Calculations on SrS2O6 (space group R-3) with hybrid DFT (HSE06) yield a theoretical bandgap of 6.9 eV.
With hybrid DFT (HSE06), we obtain for Sn2ZrO6 (space group Pbcn) a theoretical bandgap of 4.3 eV.
Calculations on Sn2CuCoHf2 (space group P-42c) with hybrid DFT (HSE06) yield a theoretical bandgap of 0.4 eV.
Calculations on Zn(OH)2·H2O (space group Cc) with DFT (r2SCAN) yield a theoretical bandgap of 4.0 eV.
With DFT (r2SCAN), we obtain for Ta2HfMg3Nd2La2Ba2O18 (space group P21/c) (remark: 4f levels left out) a theoretical bandgap of 4.6 eV.
Calculations on GeSiTe3 (space group C2) with hybrid DFT (HSE06) yield a theoretical bandgap of 1.6 eV.
Calculations on Ga2Te5 (space group I4/m) with r²SCAN+rVV10 yield a theoretical bandgap of 1.2 eV. Experiment gives Ga2Te5 (I4/m) a smallest direct gap of 1.36 eV (film, optical absorption corrected for scattering).
Calculations on Al2BeS4 (space group Fd-3m) with GW (G0W0@r²SCAN) yield a theoretical bandgap of 3.8 eV.
Calculations on Ga2InOs (space group P-421m) with hybrid DFT (HSE06) yield a theoretical bandgap of 0.6 eV.
Calculations on YBa5O6 (space group C2/m) with DFT (r2SCAN) yield a theoretical bandgap of 0.0 eV.
Calculations on MgMo2(OH)Te4Br (space group P3m1) with HSE06+D3 yield a theoretical bandgap of 0.8 eV.
With HSE06+D3, we obtain for GaHg2AgTe4 (space group I-42m) a theoretical bandgap of 0.7 eV.
With hybrid DFT (HSE06), we obtain for Be3SiAs2Se2 (space group Pmc21) a theoretical bandgap of 2.0 eV.
Calculations on Ge3SiS8 (space group C2) with DD-RSH-CAM with spin-orbit coupling yield a theoretical bandgap of 3.4 eV.
With DFT (r2SCAN), we obtain for W3Ti (space group Immm) a theoretical bandgap of 0.0 eV.
With DFT (r2SCAN), we obtain for CaLiN (space group Pnma) a theoretical bandgap of 1.9 eV.
With hybrid DFT (HSE06), we obtain for AlLiSiS4 (space group Pc) a theoretical bandgap of 4.5 eV.
Calculations on Ir3InS6 (space group I41/amd) with hybrid DFT (HSE06) yield a theoretical bandgap of 1.5 eV.
With hybrid DFT (HSE06), we obtain for InGaN2 (space group I-42d) a theoretical bandgap of 1.5 eV. Measurements on In0.5Ga0.5N (alloy, wurtzite, P63mc) find a band gap of 1.75 eV (film, 295 K, optical absorption).
Calculations on ZnAgPd2 (space group I4/mmm) with DFT (r2SCAN) yield a theoretical bandgap of 0.0 eV.
Calculations on NaLiV2Mo2O12 (space group Cm) with DD-r²SCANH with spin-orbit coupling yield a theoretical bandgap of 5.0 eV.
Calculations on MgPb4Se5 (space group I4) with hybrid DFT (HSE06) yield a theoretical bandgap of 1.3 eV.
Calculations on Be2Si8C9 (space group P-4m2) with hybrid DFT (HSE06) yield a theoretical bandgap of 1.5 eV.
Calculations on NbON (space group Pca21) with hybrid DFT (HSE06) yield a theoretical bandgap of 2.3 eV. In experiments on NbON (P21/c), the band gap is 2.1 eV (film).